## LaAu5Zn in I-4m2
DFT (LDA) results
ΔHf: -0.52 eV/atom

## strontium hexafluoroplumbate in R-3m, rhombohedral
DFT-r2SCAN results
mean atomic volume: 14.5 Å³ per atom
observed: SrPbF6 (P42/mmc): volume = 15.20 Å³/atom (diffraction)

## Cd₃Mg₄S₆Se in R3m, rhombohedral
r2SCAN+SOC results
theoretical direct gap Eg,dir: 2.403 eV

## HfPtNiZn in F-43m, +2% biaxial strain in the (111) plane, other dimensions held
DFT (LDA) results
density of states N(E) averaged over approximately EF ± 0.2 eV: 0.572 states/eV per atom
⟨vF⟩: 5.062 10⁵ m/s
strain energy: 14.86 meV per atom
mean in-plane stress σ∥ (positive = tensile): 7.880 GPa

## RbCsSc₂Se₄ in P-6m2, hexagonal
DFT-r2SCAN results
lattice constant a: 4.029 Å
c: 16.15 Å
crystallographic density Dx: 4.565 g/cm³
mean distance to the closest neighbouring atom: 2.930 Å

## ordered CdSe₀.₅Te₀.₅ in I-42d, tetragonal, at 2 GPa
DFT-HSE06 results
lowest zone-center optical phonon frequency (negative if imaginary): 36.82 cm^-1

## BeCd₅Se₂Te₄ in P3m1, trigonal
TM results
ΔHf: -0.34 eV/atom

## GaS in R3m
HSE06+D3(BJ) results
theoretical bandgap: 2.35 eV
observed: GaS (3-layer polytype, R3m): band gap = 2.53 eV (nanostructure, optical)

## Ba₃La in Cmmm, orthorhombic
HISS results
theoretical bandgap: 0.00 eV

## W₂GaC in R3m, rhombohedral
optB86b-vdW results
density of states N(E) averaged over approximately EF ± 0.2 eV: 0.642 states/eV per atom
⟨vF⟩: 4.139 10⁵ m/s

## La5YSnSiC2 in Immm
DFT-HSE06 results
theoretical bandgap: 0.00 eV

## YCu₂Sn in Fm-3m, cubic
r2SCAN-L results
density of states N(E) averaged over approximately EF ± 0.2 eV: 0.283 states/eV per atom
⟨vF⟩: 8.938 10⁵ m/s

## ZrCu₅P in P4/mmm, tetragonal
vdW-DF3-opt2 results
theoretical bandgap: 0.00 eV

## CaLaIr₂ in Fm-3m, cubic
mBEEF results
density of states N(E) averaged over approximately EF ± 0.2 eV: 0.531 states/eV per atom
⟨vF⟩: 6.822 10⁵ m/s

## La₃YO₄F₄ in I4mm, tetragonal
SCAN+rVV10 results
ΔHf: -4.27 eV/atom

## InGa5As6 in P31m
GFN1-xTB (tight binding) results
mean atomic volume: 24.2 Å³ per atom

## Ca2Ag2Al in Immm
DFT-PBEsol results
lowest zone-center optical phonon frequency (negative if imaginary): 86.22 cm^-1

## CaAlIn in I4/mmm
WC results
remark: doubtful: it includes the strain energy of another functional's geometry
ΔHf: -0.31 eV/atom

## Ga₂AlPAs₂ in I-4m2, tetragonal, -0.8% biaxial strain in the (001) plane
DFT-r2SCAN results
lattice constant a: 3.928 Å
c: 16.90 Å
crystallographic density Dx: 4.423 g/cm³
mean distance to the closest neighbouring atom: 2.407 Å
shortest As–neighbor distance in the first coordination shell: 2.435 Å
largest As–ligand distance in the first coordination shell: 2.438 Å

## TaMoCN in Pmm2, orthorhombic
r2SCAN+SOC results
density of states N(E) averaged over approximately EF ± 0.2 eV: 0.092 states/eV per atom
orientationally averaged unscreened plasma frequency: 1.946 eV

## RbK₂TlBr₄ in P2/m, monoclinic, +2.4% biaxial strain in the (001) plane
DFT-r2SCAN results
largest Rb–ligand distance in the first coordination shell: 3.430 Å
out-of-plane strain ε⊥ for the (001) orientation: -2.972 %

## Ti₃MoGe₂ in P4/mmm, tetragonal
DFT (LDA) results
density of states N(E) averaged over approximately EF ± 0.2 eV: 0.786 states/eV per atom

## TlInS in Cmcm, orthorhombic, -0.8% biaxial strain in the (001) plane
DFT-r2SCAN results
mean atomic volume: 28.1 Å³ per atom

## cadmium metaniobate in C2/m, monoclinic
DFT-HSE06 results
theoretical direct gap Eg,dir: 5.019 eV